Computed values

When SiO2 (Cc) is measured, the formation enthalpy is -907.4 kJ/mol (298.15 K, assessed thermochemical data). At the SevenNet-l3i5 (machine-learned potential) level, SiO2 [Cc] shows a ΔHf of -2.80 eV/atom.
As measured, Nb (Im-3m) has a bulk modulus of 169 GPa (298 K, isothermal, ultrasonic). At the DFT (PBE) level, Nb [Im-3m] shows a K0 of 171 GPa.
According to r2SCAN meta-GGA, the (010) surface of SnSi2N4 [P21/m] (7.6 Å film) has an IP of 5.77 eV.
In experiments on bulk Si (Fd-3m), the smallest direct gap is 3.4 eV (298 K, at Γ). According to HSE06 hybrid DFT, the (111) surface of diamond cubic Si [Fd-3m] (15.8 Å film, hydrogen-capped) has a calculated min. direct gap of 2.381 eV.